Computed values

At the r²SCAN+rVV10 level, WHfSe3Te (space group P3m1) (keeping the WTiSe3Te lattice) (remark: without LO-TO splitting) shows a highest-frequency Γ mode without LO–TO splitting of 297 cm^-1. At the PBEsol level, Cs2NaInI4 (space group P2/m) (remark: without LO-TO splitting) shows a highest-frequency Γ mode without LO–TO splitting of 109 cm^-1. At the PBEsol level, rock-salt LaSe (remark: without LO-TO splitting) shows a highest-frequency Γ mode without LO–TO splitting of 188 cm^-1. At the PBEsol level, MgNbCo2 (space group P4/mmm) (remark: without LO-TO splitting) shows a highest-frequency Γ mode without LO–TO splitting of 315 cm^-1. At the PBEsol level, BVO4 (space group I-4) (remark: without LO-TO splitting) shows a highest-frequency Γ mode without LO–TO splitting of 1081 cm^-1. At the r²SCAN+D4 level, Ca2CdTe3 (space group P-3m1) (keeping the Ca2MgTe3 lattice) (remark: without LO-TO splitting) shows a highest-frequency Γ mode without LO–TO splitting of 231 cm^-1. According to PBEsol, Au2CaSnSe2Te2 (space group C2) (remark: without LO-TO splitting) has a highest-frequency Γ mode without LO–TO splitting of 222 cm^-1. At the PBEsol level, CsLaSeTe (space group R3m) (remark: without LO-TO splitting) shows a highest-frequency Γ mode without LO–TO splitting of 151 cm^-1. At the PBEsol level, GaAl5PAs5 (space group P3m1) (+2.4% biaxial strain parallel to (0001)) (remark: without LO-TO splitting) shows a highest-frequency Γ mode without LO–TO splitting of 424 cm^-1. According to PBEsol, Zn2Sc3InO8 (space group R-3m) (remark: without LO-TO splitting) has a highest-frequency Γ mode without LO–TO splitting of 610 cm^-1. At the PBEsol level, CdInAsS (space group R3m) (remark: without LO-TO splitting) shows a highest-frequency Γ mode without LO–TO splitting of 271 cm^-1. According to PBEsol, ScGaAlN3 (space group I4mm) (at 5 GPa) (remark: without LO-TO splitting) has a highest-frequency Γ mode without LO–TO splitting of 728 cm^-1. According to PBEsol, WAlO4 (space group Cmmm) (remark: without LO-TO splitting) has a highest-frequency Γ mode without LO–TO splitting of 868 cm^-1. According to r2SCAN, HgZn3Se4 (space group P-43m) (remark: without LO-TO splitting) has a highest-frequency Γ mode without LO–TO splitting of 206 cm^-1. In the lab, BeSe (F-43m) shows a highest zone-centre phonon of 501 cm⁻¹ (film, Raman scattering). At the rev-vdW-DF2 level, zinc-blende BeSe (remark: without LO-TO splitting) shows a highest-frequency Γ mode without LO–TO splitting of 496 cm^-1. At the MACE-MPA-0 (machine-learned potential) level, Rh2ZnB2 (space group I4/mmm) (remark: doubtful: it relaxed to a cell whose proportions differ from the given one's by over 8%; without LO-TO splitting) shows a highest-frequency Γ mode without LO–TO splitting of 593 cm^-1. According to HSE06, CsNaCd2Sb2 (space group P-3m1) (remark: without LO-TO splitting) has a highest-frequency Γ mode without LO–TO splitting of 167 cm^-1. At the BLYP level, In4SbPBi2 (space group I-4) (remark: without LO-TO splitting) shows a highest-frequency Γ mode without LO–TO splitting of 246 cm^-1. At the r2SCAN level, AgGeNO (space group Pmmn) (remark: without LO-TO splitting) shows a highest-frequency Γ mode without LO–TO splitting of 850 cm^-1. At the PBEsol level, VNbW2C2 (space group Pm) (remark: without LO-TO splitting) shows a highest-frequency Γ mode without LO–TO splitting of 728 cm^-1. At the MACE-MPA-0+D3(BJ) (machine-learned potential) level, Ba2LaRuO6 (space group P-1) (+1% biaxial strain parallel to (100)) (remark: not the ground state; without LO-TO splitting) shows a highest-frequency Γ mode without LO–TO splitting of 711 cm^-1. According to r2SCAN, La2Ti2O7 (space group C2/m) (remark: without LO-TO splitting) has a highest-frequency Γ mode without LO–TO splitting of 847 cm^-1. At the r2SCAN level, Ti3Ga2 (space group R-3m) (remark: without LO-TO splitting) shows a highest-frequency Γ mode without LO–TO splitting of 275 cm^-1. At the r2SCAN level, BaZrAs2 (space group P6_3/mmc) (remark: without LO-TO splitting) shows a highest-frequency Γ mode without LO–TO splitting of 228 cm^-1. At the MACE-MPA-0 (machine-learned potential) level, L12 TiIr3 (space group Pm-3m) (+1% biaxial strain in the (111) plane) (remark: without LO-TO splitting) shows a highest-frequency Γ mode without LO–TO splitting of 183 cm^-1. According to N12, half-Heusler HfIrBi (space group F-43m) (remark: without LO-TO splitting) has a highest-frequency Γ mode without LO–TO splitting of 158 cm^-1. At the r2SCAN level, Y6InAgZn4 (space group I4/mmm) (remark: without LO-TO splitting) shows a highest-frequency Γ mode without LO–TO splitting of 176 cm^-1. At the HSE06 level, Pb4MgS5 (space group R-3m) (external pressure of 0.5 GPa) (remark: without LO-TO splitting) shows a highest-frequency Γ mode without LO–TO splitting of 290 cm^-1. Experiment gives CdSe (wurtzite, P63mc) at ambient pressure a zone-centre TO phonon of 174 cm⁻¹ (E1, Raman). According to vdW-DF3-opt1, CdSe (space group Fm-3m) (at 2 GPa) (remark: without LO-TO splitting) has a highest-frequency Γ mode without LO–TO splitting of 110 cm^-1. According to SOGGA, CsOsF6 (space group R-3m) (remark: without LO-TO splitting) has a highest-frequency Γ mode without LO–TO splitting of 664 cm^-1. At the r2SCAN level, K2Mg2SbBi (space group P4mm) (remark: without LO-TO splitting) shows a highest-frequency Γ mode without LO–TO splitting of 261 cm^-1. At the PBEsol level, CrAu8 (space group I4/mmm) (remark: without LO-TO splitting) shows a highest-frequency Γ mode without LO–TO splitting of 184 cm^-1.